NaCl-type CdS
functional: PBE
theoretical bandgap energy: 0.25 eV
measured: CdS (wurtzite, zincblende): band gap 2.42 eV (300 K, direct)

Mo3Fe3SnGe (Pm)
functional: PBE
theoretical bandgap energy: 0.00 eV

rock salt SrO, uniaxial [001] strain of +2%, laterally clamped
functional: HSE06@PBE
theoretical bandgap energy: 4.98 eV
measured: unstrained SrO (Fm-3m): band gap 5.7 eV

Cd5S2Se2Te (I-4m2)
functional: PBE+D3(BJ)
theoretical bandgap energy: 0.48 eV

NbMoN2 (P-3m1)
functional: vdW-DF-cx
theoretical bandgap energy: 0.00 eV

HfZrO4 (I41/a), biaxial ε_∥ = +1.5%, (001) plane
functional: HSE06@PBE
theoretical bandgap energy: 5.99 eV

ReMoS2Te2 (P3m1)
functional: r²SCAN+rVV10
theoretical bandgap energy: 0.00 eV

PbTe (P63/mmc)
functional: GW (G₀W₀@PBE)
remark: doubtful: the step to a band edge, which was taken from another method's bands, may not hold here
theoretical bandgap energy: 0.34 eV
measured: PbTe (rock-salt, Fm-3m): band gap 0.3 eV

W4SSe7 (P3m1), (0001) in-plane biaxial strain of +2.4%, no out-of-plane cell relaxation
functional: GFN1-xTB (tight binding)
theoretical bandgap energy: 0.82 eV

HfSnPt2S8 (C2/m)
functional: PBEsol
theoretical bandgap energy: 0.47 eV

SnSiO4 (Cmmm)
functional: WC
theoretical bandgap energy: 1.73 eV

PbAl2SnO6 (Fm-3m), on the lattice of PbTi2SnO6
functional: PBE
theoretical bandgap energy: 0.00 eV